DFT results

[r2SCAN+rVV10] D022 Ni3V: volume = 10.8 Å³ per atom; vs expt.: volume 11.31 Å³/atom (diffraction)
[r²SCAN] I2Li (P-1): volume = 38.2 Å³ per atom
[optB86b-vdW] Hf3O8Sn (I-42m): volume = 11.2 Å³ per atom
[PET-OMAD-S (machine-learned potential)] ClCsO6Ti (P312), (0001) biaxial strain, ε = -1.2%: volume = 14.9 Å³ per atom
[PET-OMAD-S (machine-learned potential)] Cu2Ge2Y (I4/mmm): volume = 16.3 Å³ per atom
[SOGGA] Ca2HN (R3m): volume = 15.9 Å³ per atom; vs expt.: Ca2HN (Fd-3m): volume 16.28 Å³/atom (293 K, diffraction)
[HSEsol+SOC] NbRh2Zn (Fm-3m): volume = 14.2 Å³ per atom
[rev-vdW-DF2] CdO (Fm-3m), (110) biaxial strain, ε = -2.25%: volume = 13.2 Å³ per atom; vs expt.: unstrained CdO (Fm-3m): volume 12.94 Å³/atom (diffraction)
[PBEsol] K2Li2SeTe (P4mm), +1.2% uniaxial strain along [110]: volume = 26.6 Å³ per atom
[PET-MAD-S 1.6+D3(BJ) (machine-learned potential)] ε-InSe (P-6m2), -3% uniaxial strain along [0001]: volume = 28.7 Å³ per atom
[MACE-MPA-0 (machine-learned potential)] ordered Rb0.5K0.5SbS2 (C2): volume = 33.2 Å³ per atom
[PBEsol] ordered In0.5Ga0.5Pd (Cmcm): volume = 15.8 Å³ per atom